compound	space group	case	theory	remark	result	observed
Zn5HgS6	Pm	-	WC	doubtful: it includes the strain energy of another functional's geometry	ΔE$_f$ -0.7 eV/atom	-
monoclinic GeNi$_2$Si	P2$_1$/m	-	DFT-LDA	-	mean density of states in a window of roughly ±0.2 eV centred on E$_F$ 0.279 states/eV per atom	-
trigonal HfPtSe$_4$	P$\bar{3}$m1	neutral missing Pt atom (VPt), 24-atom cell, μ$_i$ = μ$_i$(pure element)	rev-vdW-DF2	-	defect formation enthalpy ΔH$_f$ 3.1 eV	-
hexagonal close-packed Tc (10$\bar{1}$0) surface	-	11.8 Å thin film	vdW-DF	-	mean density of states in a window of roughly ±0.2 eV centred on E$_F$ 1.075 states/eV per atom	-
trigonal Al$_2$As$_2$GaP	P3m1	neutral missing As atom (VAs) (next to 3 Al and 1 Ga), 24-atom cell, μ$_i$ = μ$_i$(pure element)	DFT (PBE)	-	defect formation enthalpy ΔH$_f$ 3.6 eV	-
rhombohedral Ge$_3$S$_6$Se$_2$Sn	R$\bar{3}$m	-	DFT-LDA	doubtful: differences from other cells or methods may come from unequal k-meshes, smearings or other settings	Hill shear modulus 30.29 GPa; VRH Young's modulus 76.06 GPa; elastic stiffness c11 97.69 GPa; elastic stiffness c12 33.60 GPa; elastic stiffness c13 24.69 GPa; elastic stiffness c33 105.5 GPa	-
orthorhombic HfSi$_4$Ti	F222	-	SevenNet-l3i5 (machine-learned potential)	-	mean atomic volume 15 Å³ per atom	-
MgO$_3$Si ilmenite (10$\bar{1}$1) surface	-	7.8 Å thin film	rigid-ion Morse (force field)	-	surface energy γ 1.7 J/m^2	-
InSbSTe2	R3m	-	PBE+D3(BJ)	doubtful: the cell is unstable against strain in DFT	elastic stiffness c11 67.74 GPa; elastic stiffness c12 44.13 GPa; elastic stiffness c13 26.55 GPa; elastic stiffness c33 38.02 GPa; elastic stiffness c44 -1.08 GPa	-
trigonal BrCl$_2$K$_3$	P$\bar{3}$m1	neutral Cl on the Br site (ClBr), 36-atom cell, μ$_i$ = μ$_i$(pure element)	DFT (PBE)	-	defect formation enthalpy ΔH$_f$ -0.3 eV	-
SnGe4SiN8	C2/m	Sb substituting for Ge (4-fold site), 1 in 8	PET-OMat-S (machine-learned potential)	-	energy of substitution 1.7 eV	-
marcasite-type RuP2	Pnnm	(010) surface, 11.7 Å film	HSEsol	-	computed lowest direct band-gap energy E$_{dir}$ 1.226 eV	-
orthorhombic Cu$_5$Ni (010) surface	Cmmm	5.3 Å thin film	DFT (PBEsol)	-	mean density of states in a window of roughly ±0.2 eV centred on E$_F$ 0.358 states/eV per atom	-
In4Sb3As	P-43m	-	DFT (PBEsol)	doubtful: the k-mesh, or the interpolation on it, may be too coarse	Hill shear modulus 13.29 GPa; VRH Young's modulus 36.32 GPa; Voigt-Reuss-Hill Poisson ratio ν$_{VRH}$ 0.366; calculated Vickers hardness (empirical relation) 2.007 GPa; polycrystalline P-wave velocity 3.338 km s⁻¹; isotropic aggregate V$_S$ 1.534 km s⁻¹	-
Si6GeC5	Pm	-	DFT (PBE)	-	mean atomic volume 12 Å³ per atom	-
hexagonal GaInSeTe	P$\bar{6}$m2	substitutional Bi impurity at the Se site (BiSe), Bi doping level: 12.5%	PBE+D3(BJ)	-	lattice constant a 4.079 Å; lattice parameter c 16.75 Å; mean distance between the dopant and its 3 nearest neighbours 2.855 Å; ΔV$_{atom}$/V$_{atom}$ 1.792 %	-
4H-I$_2$Pb	-	ultrathin sheet, 1L	r2SCAN+rVV10	-	energy of cleavage 0.2 J/m^2	-
monoclinic Se$_4$SnV	P2/m	-	r2SCAN+D3(BJ)	-	mean density of states in a window of roughly ±0.2 eV centred on E$_F$ 0.532 states/eV per atom; spin polarization ratio near the Fermi energy 62.26 %; max. atomic spin moment m$_s$ 1.468 μB	-
tetragonal Cd$_3$CuTh$_8$	P422	-	DFT (PBEsol)	-	mean atomic volume 27 Å³ per atom	-
Cd2AsBr	R3m	sheet, 1 layer	PBE+D3(BJ)	doubtful	E$_{vac}$ − E$_F$ 4.5 eV	-
orthorhombic B$_2$CoNi (010) surface	Pmc2$_1$	7.8 Å thin film	DFT-LDA	-	mean density of states in a window of roughly ±0.2 eV centred on E$_F$ 0.598 states/eV per atom	-
orthorhombic HfO$_4$V (010) surface	Cmmm	6.6 Å thin film	DFT (PBEsol)	-	E$_{vac}$ − E$_F$ 5.1 eV	-
cubic Co	Fm$\bar{3}$m	-	rSCAN	-	mean atomic volume 11 Å³ per atom	volume = 11.13 Å³/atom (291 K, diffraction)
Ge2SSe	-	neutral Se-on-Ge antisite (next to 2 S and 1 Se) in a sheet, 32-atom cell	HSEsol	-	computed largest energy gap near the Fermi level 0.860 eV; computed energy gap between occupied and unoccupied states 0.860 eV	-